Computed values

CsNaO [R-3m] was studied in r²SCAN+rVV10, where its average volume per atom equals 22.4 Å³/atom.
Within r²SCAN+U, CuVO3 [Pnma] is found to have an average volume per atom of 12.7 Å³/atom.
Within r²SCAN+rVV10, MnHg8P14S [Cm] is found to have an average volume per atom of 21.6 Å³/atom.
Within r2SCAN meta-GGA, TiTa2W5Hg [Cmcm] is found to have an average volume per atom of 17.1 Å³/atom.
Within r2SCAN meta-GGA, Os4PbSb12 [Im-3] is found to have an average volume per atom of 24.4 Å³/atom.
Ca2Mg6ZnN6 [P63/mmc] was studied in r2SCAN meta-GGA, where its average volume per atom equals 13.3 Å³/atom.
CuInSnS4 [Imma] was studied in r2SCAN meta-GGA, where its average volume per atom equals 20.8 Å³/atom.
Ti4Au5C3 [Pmmn] was studied in r2SCAN meta-GGA, where its average volume per atom equals 14.0 Å³/atom.
Within r²SCAN+rVV10, copper indium diselenide [P2/m] is found to have an average volume per atom of 24.4 Å³/atom. In the lab, CuInSe2 (I-42d) shows a volume of 24.26 Å³/atom (diffraction).
Within r2SCAN meta-GGA, Hf2WC3 [P63/mmc] is found to have an average volume per atom of 11.6 Å³/atom.
In8Ga8Al16O47Te [P1] was studied in HSE06 hybrid DFT, where its average volume per atom equals 12.0 Å³/atom.
Within r²SCANh, LiMg5Nb5O17(SO4) [P1] is found to have an average volume per atom of 12.5 Å³/atom.
Within r²SCAN+rVV10, Ra2Ba2O(O2)3 [P4/nmm] is found to have an average volume per atom of 18.1 Å³/atom.
Pd4P5S3 [P21] was studied in r2SCAN meta-GGA, where its average volume per atom equals 17.6 Å³/atom.
Within HSE06 hybrid DFT, Ca3MgGa6O12(O2) [R3m] is found to have an average volume per atom of 15.2 Å³/atom.
Rb5Al13O22 [R3] was studied in r²SCAN+rVV10, where its average volume per atom equals 12.5 Å³/atom.